{"compound": "N₂OTi₂", "space_group": "I4/mmm, no. 139", "method": "DFT (PBEsol)", "Voigt–Reuss–Hill shear modulus [GPa]": 43.75, "Young's modulus E in the Hill approximation [GPa]": 121.4, "C11 [GPa]": 220.5, "C12 [GPa]": 187.1, "C13 [GPa]": 137.6}
{"compound": "tellurium disulfide (TeS₂)", "space_group": "C2, no. 5", "system": "shear strain of +4.5% between the [001] and [010] directions", "method": "M05-2X", "calculated band gap [eV]": 4.28}
{"compound": "lanthanum fluoride sulfide (LaSF)", "space_group": "Pnma, no. 62", "measured": "LaSF (P4/nmm): band gap = 2.71 eV (powder, diffuse reflectance)", "method": "r²SCAN+D3(BJ)+SOC", "calculated minimum direct band gap [eV]": 3.438}
{"compound": "Ag₃Ca₂Ge₄Mn", "space_group": "C222, no. 21", "method": "r2SCAN meta-GGA", "E_f [eV atom⁻¹]": -0.37}